Formula & Space group & System & Theory & Remark & Result & lab value \\
\hline
GdPd$_3$ & Pm-3m & - & GGA-PBEsol & - & net magnetic moment 1.78 μB/atom & saturation moment per atom = 1.75 μB (cubic AuCu3 type, 1.8 K, isothermal magnetisation) \\
Al$_4$CoNiRu$_2$ & R-3m & Mn$_{\mathrm{Ru}}$, sublattice concentration 1/8 & PW91 & doubtful: it includes the strain energy of another functional's geometry & substitution energy 1.27 eV & - \\
(1 1 0) rocksalt tantalum carbide surface & - & film thickness 11.0 Å & GGA-PBEsol & - & surface energy 3.61 J/m2 & TaC (phase not stated): mean surface energy = 1.29 J/m² (1373 K) \\
Ge$_2$HfO$_8$Si & Cmmm & - & GGA-PBEsol & - & static dielectric constant 28.0 & - \\
(1 1 0) KNaSe surface & F-43m & film thickness 7.7 Å & GGA-PBEsol & - & ionization energy 3.97 eV & - \\
PbS$_2$Ta & P6$_3$/mmc & Bi$_{\mathrm{Pb}}$, sublattice concentration 1/8 & PET-OMAD-S (machine-learned potential) & - & substitution energy 0.12 eV & - \\
NbRuAl2 & I-4m2 & (100) surface, 3.9 Å film & GGA-PBE & doubtful: it includes the strain energy of another functional's geometry & surface energy 1.73 J/m2 & - \\
(11-20) Al$_2$Ni surface & P-3m1 & film thickness 4.2 Å & GGA-PBE & doubtful: it includes the strain energy of another functional's geometry & surface energy 1.40 J/m2 & - \\
(1 1 0) CoFe$_2$Mn surface & P4mm & film thickness 5.9 Å & PET-OMat-S (machine-learned potential) & - & surface energy 2.45 J/m2 & - \\
PtSe$_2$Te$_2$Zr & Pm & - & PBE+D3(BJ) & - & volume 24.1 Å³/atom & - \\
C$_3$HfNbTa & P3m1 & neutral H$_{\mathrm{i}}$, 24-atom simulation cell & r²SCAN & - & density of states within about 0.4 eV of the Fermi level 0.247 states/eV per atom & - \\
(1 0 0) CoGe$_2$Pt surface & Pmn2$_1$ & film thickness 7.2 Å & revPBE & - & work function 4.49 eV & - \\
C$_6$Ge$_4$SiSn & Cm & - & PET-OMAD-S (machine-learned potential) & - & formation energy 0.38 eV/atom & - \\
(0 0 1) rocksalt rubidium fluoride surface & - & film thickness 14.0 Å & GGA-PBEsol & - & electron affinity 0.73 eV & - \\
GeSiTi$_2$ & C2/m & As$_{\mathrm{Si}}$, 25% As substitution & DFT-LDA & - & density of states within about 0.4 eV of the Fermi level 0.593 states/eV per atom & - \\
vanadium disulfide & P-3m1 & - & DFT-LDA & - & density of states within about 0.2 eV of the Fermi level 0.688 states/eV per atom; mean Fermi velocity 3.385 10⁵ m/s & - \\
C$_4$Ge$_4$Si$_5$Sn$_3$ & P3m1 & neutral V$_{\mathrm{C}}$ (site 1 of 4), 48-atom host supercell, chemical potentials taken from the elemental phases & TPSS & doubtful: it includes the strain energy of another functional's geometry & formation energy 0.08 eV & - \\
OSSn & P2$_1$3 & Sc$_{\mathrm{Sn}}$, sublattice concentration 1/8 & revTPSS & doubtful: it includes the strain energy of another functional's geometry & substitution energy -3.31 eV & - \\
(11-20) GeSeSnTe surface & R3m & film thickness 6.3 Å & DFT-LDA & - & surface energy 0.58 J/m2 & - \\
GeN$_8$Si$_5$ & Pm & C$_{\mathrm{N}}$ (site 7 of 8), sublattice concentration 1/16 & GGA-PBEsol & - & substitution energy 3.73 eV & - \\
AsMn$_2$Na$_2$Sb & P4mm & neutral V$_{\mathrm{Sb}}$, 24-atom simulation cell & GGA-PBEsol & - & calculated gap between filled and empty levels 0.000 eV & - \\
(10-10) C$_3$Ta$_2$V surface & P-3m1 & film thickness 10.8 Å & vdW-DF-C09 & - & density of states within about 0.2 eV of the Fermi level 0.383 states/eV per atom & - \\
CdCsN$_2$Y & P-4m2 & - & MACE-MPA-0 (machine-learned potential) & - & bulk modulus 44 GPa & - \\
(11-20) silver indium telluride surface & R3m & film thickness 7.0 Å & GGA-PBE & - & surface energy 0.20 J/m2 & - \\